We ran DFT-PBEsol on RhCo3 (P4/mmm) and found that its lattice constant a is 2.556 Å, its lattice constant c is 6.930 Å, its density is 10.26 g/cm³, its mean distance to the nearest neighbour is 2.461 Å and its shortest distance between two atoms is 2.430 Å. We ran DFT-r2SCAN on Ni substituting for V (site 1 of 2) in V2CrGaO6 (R3) (1 in 8) and found that its lattice constant a is 4.986 Å, its lattice constant c is 13.67 Å, its mean distance from the doped site to its 6 nearest neighbours is 2.053 Å and its change in volume per atom is -0.662 %. We ran DFT-r2SCAN on the Y-Sc-Cu compound YScCu (P4/nmm) and found that its lattice constant a is 4.494 Å and its lattice constant c is 6.736 Å. When the Sc-Au-Cu-Ga compound Sc₄AuCu₂Ga (R-3m) is calculated with DFT-r2SCAN, the lattice constant a is 4.670 Å and the lattice constant c is 22.93 Å. When radium palladium oxide (RaPdO₃) (P6₃mc) is calculated with DFT-r2SCAN, the lattice constant a is 5.861 Å and the lattice constant c is 5.331 Å. We ran DFT-r2SCAN on a chromium substitutional on germanium in spinel Ni₂GeO₄ (1/4 substitution) and found that its lattice constant a is 8.224 Å, its mean distance from the doped site to its 4 nearest neighbours is 1.807 Å and its change in volume per atom is 0.058 %. We ran DFT-r2SCAN on a fluorine substitutional on oxygen (next to 1 Nb) in niobium molybdenum oxide (NbMoO₅) (P4/nmm) (1/20 substitution) and found that its lattice constant a is 7.001 Å, its lattice constant c is 4.038 Å, its mean distance from the doped site to its nearest neighbour is 2.058 Å and its change in volume per atom is 0.927 %. When an indium substitutional on aluminum in tantalum aluminum carbide (Ta₃Al₂C) (P4₁32) (1/8 substitution) is calculated with DFT-r2SCAN, the lattice constant a is 7.086 Å, the mean distance from the doped site to its 12 nearest neighbours is 2.917 Å and the change in volume per atom is 1.177 %. We ran DFT-PBEsol on the Nb-W-Co compound NbWCo₆ (Pmm2) and found that its lattice constant a is 4.052 Å, its lattice constant b is 5.081 Å, its lattice constant c is 4.439 Å, its density is 11.45 g/cm³, its mean distance to the nearest neighbour is 2.477 Å and its mean distance from Nb to its 12 nearest neighbours is 2.552 Å. When As substituting for S (site 2 of 4) in HgZn2S3 (R3) (1 in 24) is calculated with DFT-r2SCAN, the lattice constant a is 6.788 Å, the lattice constant c is 19.50 Å, the mean distance from the doped site to its 4 nearest neighbours is 2.435 Å and the change in volume per atom is 0.346 %. We ran DFT-r2SCAN on AlInPSb (P3m1) and found that its lattice constant a is 4.218 Å and its lattice constant c is 7.079 Å. When LiC₂H₃O₅ (P1) is calculated with DFT-PBEsol, the lattice constant a is 3.430 Å, the lattice constant b is 5.061 Å and the lattice constant c is 6.091 Å. When a germanium substitutional on silicon (3-fold site) in scandium copper silicide (Sc₃Cu₄Si₄) (C2/m) (1/12 substitution) is calculated with DFT-r2SCAN, the lattice constant a is 7.516 Å, the lattice constant b is 13.05 Å, the lattice constant c is 3.944 Å, the mean distance from the doped site to its 3 nearest neighbours is 2.433 Å and the change in volume per atom is 0.395 %. We ran DFT-r2SCAN on the Zr-Ga-Al compound ZrGaAl (Pnma) and found that its lattice constant a is 6.648 Å, its lattice constant b is 4.020 Å and its lattice constant c is 7.908 Å. We ran DFT-r2SCAN on the Ti-Cu compound TiCu₂ (Cmcm) and found that its lattice constant a is 7.917 Å, its lattice constant b is 4.524 Å, its lattice constant c is 4.376 Å, its density is 7.415 g/cm³, its mean distance to the nearest neighbour is 2.561 Å and its shortest distance between two atoms is 2.559 Å. When a gold substitutional on iron (site 2 of 2) in iron silicide (FeSi₂) (Cmce) (1/8 substitution) is calculated with DFT-r2SCAN, the lattice constant a is 10.07 Å, the lattice constant b is 7.798 Å, the lattice constant c is 7.880 Å, the mean distance from the doped site to its 8 nearest neighbours is 2.571 Å and the change in volume per atom is 5.524 %. When copper manganese selenide (Cu₄MnSe₄) (I-42m) is calculated with DFT-r2SCAN, the lattice constant a is 5.570 Å and the lattice constant c is 11.25 Å. We ran DFT-r2SCAN on Na substituting for Ca in Cs2Ca2PAs (P4mm) (1 in 8) and found that its lattice constant a is 5.128 Å, its lattice constant c is 8.188 Å, its mean distance from the doped site to its 4 nearest neighbours is 2.990 Å and its change in volume per atom is -0.285 %. We ran DFT-r2SCAN on the Ag-Sn compound Ag₈Sn₃ (C2/m) and found that its lattice constant a is 9.447 Å, its lattice constant b is 4.250 Å and its lattice constant c is 10.81 Å. We ran DFT-r2SCAN on Ti substituting for Zr in Zr3Mo3N4 (R32) (1 in 12) and found that its lattice constant a is 5.281 Å, its lattice constant c is 15.64 Å, its mean distance from the doped site to its 4 nearest neighbours is 2.187 Å and its change in volume per atom is -0.921 %. When a zirconium substitutional on yttrium (14-fold site) in Y-Zn-Bi compound Y₅Zn₂Bi (I4/mcm) (1/20 substitution) is calculated with DFT-r2SCAN, the lattice constant a is 8.129 Å, the lattice constant c is 12.84 Å, the mean distance from the doped site to its 14 nearest neighbours is 3.354 Å and the change in volume per atom is -1.170 %. We ran DFT-r2SCAN on an indium substitutional on silicon in Y₄SiAsS₂ (P2/m) (1/4 substitution) and found that its lattice constant a is 7.018 Å, its lattice constant b is 4.030 Å, its lattice constant c is 7.043 Å, its mean distance from the doped site to its 6 nearest neighbours is 2.949 Å and its change in volume per atom is 1.035 %. We ran DFT-r2SCAN on vanadium molybdenum nitride (VMo₃N₄) (P-6m2) and found that its lattice constant a is 2.816 Å and its lattice constant c is 11.24 Å. When barium zinc nitride (Ba₂ZnN₂) (I4/mmm) is calculated with DFT-r2SCAN, the lattice constant a is 4.171 Å and the lattice constant c is 12.94 Å. In the lab, Ba2ZnN2 (I4/mmm) shows a = 4.152, c = 13.055 Å (diffraction). When rubidium thorium selenide (Rb₄ThSe₄) (P-1) is calculated with DFT-HSE06, the lattice constant a is 4.580 Å, the lattice constant b is 8.442 Å, the lattice constant c is 10.33 Å, the density is 4.028 g/cm³, the mean distance to the nearest neighbour is 3.108 Å and the mean distance from Rb to its 4 nearest neighbours is 3.377 Å. When an iron substitutional on manganese in indium manganese zinc fluoride (In₂MnZnF₆) (Fm-3m) (1/4 substitution) is calculated with DFT-r2SCAN, the lattice constant a is 8.330 Å, the mean distance from the doped site to its 6 nearest neighbours is 2.089 Å and the change in volume per atom is -0.575 %. We ran DFT-r2SCAN on a selenium substitutional on tellurium (site 2 of 2) in calcium aluminum telluride (CaAl₂Te₄) (Cccm) (1/16 substitution) and found that its lattice constant a is 6.723 Å, its lattice constant b is 11.49 Å, its lattice constant c is 11.53 Å, its mean distance from the doped site to its 2 nearest neighbours is 2.427 Å and its change in volume per atom is -1.236 %. When titanium molybdenum nitride (TiMoN) (P4/nmm) is calculated with DFT-r2SCAN, the lattice constant a is 3.055 Å, the lattice constant c is 7.585 Å, the density is 7.405 g/cm³, the mean distance to the nearest neighbour is 2.068 Å and the mean distance from Ti to its 5 nearest neighbours is 2.140 Å. When RuRhPt6 (P4/mmm) is calculated with DFT-r2SCAN, the lattice constant a is 3.899 Å and the lattice constant c is 7.815 Å. When a scandium substitutional on yttrium in Y-Pd-Zn compound YPdZn (P31m) (1/9 substitution) is calculated with DFT-r2SCAN, the lattice constant a is 7.249 Å, the lattice constant c is 3.811 Å, the mean distance from the doped site to its 11 nearest neighbours is 3.005 Å and the change in volume per atom is -1.312 %. We ran DFT-r2SCAN on GaCu₂BSe₄ (Ama2) and found that its lattice constant a is 7.682 Å, its lattice constant b is 7.704 Å, its lattice constant c is 10.50 Å, its density is 5.596 g/cm³, its mean distance to the nearest neighbour is 2.196 Å and its mean distance from Se to its nearest neighbour is 2.108 Å. When Al₈In₂As₅Sb₅ (P1) is calculated with DFT-r2SCAN, the lattice constant a is 4.249 Å, the lattice constant b is 7.365 Å and the lattice constant c is 17.52 Å.